DFT results

Q: What does optB88-vdW give for AsClHg3S4 (P6_3mc, hexagonal)?
A: The atomic volume is 24.9 A^3/atom.

In experiments on AsSe2Tl (P21/c), the volume is 27.29 Å³/atom (293 K, diffraction).
Q: What does rVV10 give for AsSe2Tl (P2_1/c, monoclinic)?
A: The atomic volume is 28.9 A^3/atom.

Experimentally, FeO4Sb2 (P42/mbc) has a volume of 15.58 Å³/atom (diffraction).
Task: estimate the PBE result for schafarzikite (FeO4Sb2).
Answer: atomic volume 16.1 A^3/atom

Experimentally, InAs (F-43m) has a volume of 27.79 Å³/atom (diffraction).
Task: estimate the rev-vdW-DF2 result for InAs (indium arsenide).
Answer: atomic volume 29.0 A^3/atom

Experiment gives CoTiO3 (R-3) a volume of 10.31 Å³/atom (diffraction).
Task: estimate the B3LYP result for CoTiO3 (cobalt(II) titanate) (R-3, rhombohedral).
Answer: atomic volume 10.5 A^3/atom

When CuGaSe2 (I-42d) is measured, the volume is 21.76 Å³/atom (293 K, diffraction).
Task: estimate the r²SCANh result for chalcopyrite copper gallium diselenide (I-42d, tetragonal).
Answer: atomic volume 21.8 A^3/atom

Experimentally, YVO4 (I41/amd) has a volume of 13.28 Å³/atom (diffraction).
Q: What does revPBE+D3 give for YVO4 (I41/amd)?
A: The atomic volume is 13.4 A^3/atom.

When AlCu2Mn (Fm-3m) is measured, the volume is 13.17 Å³/atom (diffraction).
Q: What does rev-vdW-DF2 give for AlCu2Mn Heusler alloy?
A: The atomic volume is 12.8 A^3/atom.

Experiment gives NiSO4 (Cmcm) a volume of 10.68 Å³/atom (diffraction).
Task: estimate the r2SCAN result for NiSO4 (nickel(II) sulfate) (Cmcm, orthorhombic).
Answer: atomic volume 10.6 A^3/atom

Task: estimate the optB86b-vdW result for CaZn2N2 (P-3m1).
Answer: atomic volume 12.3 A^3/atom

In experiments on MnB (Pnma), the volume is 8.58 Å³/atom (diffraction).
Task: estimate the LDA result for beta-manganese monoboride.
Answer: atomic volume 7.8 A^3/atom

As measured, GaNi (Pm-3m) has a volume of 12.02 Å³/atom (diffraction).
Q: What does LDA give for B2 GaNi?
A: The atomic volume is 11.5 A^3/atom.

In the lab, Fe2SiO4 (Pnma) shows a volume of 10.91 Å³/atom (77 K, diffraction).
Q: What does PBE+U give for Fe2SiO4 (iron orthosilicate) (Pnma, orthorhombic)?
A: The atomic volume is 11.5 A^3/atom.

Experiment gives TlBr (Pm-3m) a volume of 31.52 Å³/atom (diffraction).
Q: What does r²SCAN0 give for CsCl-type thallium(I) bromide?
A: The atomic volume is 32.0 A^3/atom.

In the lab, PdSn2 (I41/acd) shows a volume of 21.37 Å³/atom (diffraction).
Task: estimate the HSE06 result for PdSn2 (I4_1/acd, tetragonal).
Answer: atomic volume 21.7 A^3/atom

Measurements on EuMg2Sb2 (P-3m1) find a volume of 29.49 Å³/atom (diffraction).
Task: estimate the revPBE result for EuMg2Sb2 (P-3m1).
Answer: atomic volume 30.6 A^3/atom